Computed values

ordered Sc0.5Al0.5N (space group Pmc21, #26), uniaxial strain ∥ [010]: +0.75%; hybrid DFT (HSE06); calculated direct gap E_g,dir 3.300 eV
alpha-silver gallate (space group R-3m, #166); M06-SX; calculated direct gap E_g,dir 3.913 eV [experiment: AgGaO2 (β, cristobalite structure, Pna21): band gap 2.18 eV]
BaSr2TiSn2O9 (space group P3m1); DFT-PBEsol; calculated direct gap E_g,dir 3.213 eV
Ba2SrCaS4 (space group P2/m, #10); r2SCAN+SOC; calculated direct gap E_g,dir 2.553 eV
InGa3Al2As6 (space group Pmm2, #25), cell parameters taken from InGa3Al2P6; hybrid DFT (HSE06); calculated direct gap E_g,dir 1.648 eV
AgCl3 (space group R-3m, #166); GFN1-xTB (tight binding); calculated direct gap E_g,dir 1.735 eV
bismuth tetroxide (space group C2/c, #15), uniaxial strain ∥ [100]: -0.8%; hybrid DFT (HSE06) (remark: doubtful: this method may have relaxed the cell to another structure than the given one); calculated direct gap E_g,dir 2.694 eV [experiment: unstrained BiO2 (C2/c): optical gap 2.0 eV (at an unstated temperature)]
ε-indium(II) selenide (space group P-6m2, #187), uniaxial strain ∥ [0001]: -3%, transverse dimensions constant; PBEsol+D3 (remark: doubtful: the gap is so narrow that the bands may be crossed or inverted); calculated direct gap E_g,dir 0.124 eV [experiment: unstrained InSe (P-6m2): band gap 1.31 eV (4 K, near-band-edge photoluminescence peak)]
barium molybdate(VI) (space group P21/m, #11); hybrid DFT (HSE06); calculated direct gap E_g,dir 5.559 eV [experiment: BaMoO4 (scheelite, I41/a): optical gap 4.47 eV (powder, ball-milled 30 min at 850 rpm, crystallite size 27 nm, UV-Vis absorption)]
rock-salt BaTe (space group Fm-3m), +1.5% biaxial strain in the (110) plane; DFT-PBEsol; calculated direct gap E_g,dir 1.748 eV
Si7C (space group P-4m2, #115), (001) biaxial strain, ε_∥ = +1%, ε_⊥ = 0; hybrid DFT (HSE06) (remark: doubtful); calculated direct gap E_g,dir 0.368 eV
Zn6SeTe5 (space group P-4m2, #115); B3PW91; calculated direct gap E_g,dir 2.487 eV
alpha-platinum(IV) oxide (space group P63mc, #186), (0001) biaxial strain, ε_∥ = +2%, ε_⊥ = 0; B3LYP; calculated direct gap E_g,dir 3.815 eV
Sr2PbSnO6 (space group P21/c); HSE12; calculated direct gap E_g,dir 2.744 eV
Al2S2Se (space group Imm2, #44); M06-SX; calculated direct gap E_g,dir 2.383 eV
In2S2Te (space group I41md, #109); DFT-PBEsol; calculated direct gap E_g,dir 1.559 eV
SrAg2SiS4 (space group I222, #23); DFT-PBEsol; calculated direct gap E_g,dir 0.930 eV
ordered Al0.75Ga0.25O (space group P1, #1), uniaxial strain ∥ [001]: -2.4%; DFT-PBEsol; calculated direct gap E_g,dir 2.578 eV
sodium lutetium sulfide (space group R-3m, #166), (0001) biaxial strain, ε = +1.5%; hybrid DFT (HSE06); calculated direct gap E_g,dir 4.364 eV
NaCdPS4 (space group I-4, #82); DSH; calculated direct gap E_g,dir 5.444 eV
KTlCu4Nb2S8 (space group Pm, #6), (100) biaxial strain, ε = -1%; hybrid DFT (HSE06); calculated direct gap E_g,dir 2.501 eV
SnGeBi2Te5 (space group R3m, #160), uniaxial strain ∥ [1-100]: +2.4%; DFT (LDA); calculated direct gap E_g,dir 0.280 eV
C2ZnN2S2 (space group P21/c, #14); r2SCAN+D3(BJ); calculated direct gap E_g,dir 3.529 eV
TlInCd2F4Cl2 (space group I4mm, #107); DD-r2SCANH; calculated direct gap E_g,dir 4.426 eV
ordered Ge0.875Si0.125 (space group Cm, #8), applied [100]–[010] shear of +2.25%; HISS+SOC; calculated direct gap E_g,dir 1.116 eV; E(ε) − E(0) 1.876 meV atom⁻¹; shearing stress (τ) 1.210 GPa
ordered Mg0.5Zn0.5S (space group P3m1, #156), (0001) biaxial strain, ε = +2.4%; r2SCAN+D4; calculated direct gap E_g,dir 2.783 eV
CaMgSbCl (space group R-3m, #166), cell parameters taken from CaMgAsCl; HSE06+D3; calculated direct gap E_g,dir 2.534 eV
indium sulphide (space group C2/m, #12), (001) biaxial strain, ε = +3%; MGGAC; calculated direct gap E_g,dir 1.857 eV [experiment: unstrained In2S3 (β, I41/amd): smallest direct gap 2.0 eV (300 K, optical)]
ZnCd4S2Se3 (space group R3m, #160), (0001) biaxial strain, ε = +2%; AK13; calculated direct gap E_g,dir 2.022 eV
Sr2GaBiO6 (space group C2/m, #12); DD-PBE0+SOC; calculated direct gap E_g,dir 2.139 eV
Ga2AlN3 (space group Imm2); r2SCAN+D4; calculated direct gap E_g,dir 2.935 eV [experiment: Ga2AlN3 (alloy, P63mc): band gap 4.09 eV (film, photoluminescence peak)]
MgHg2TeSSe (space group P21, #4); hybrid DFT (HSE06); calculated direct gap E_g,dir 1.283 eV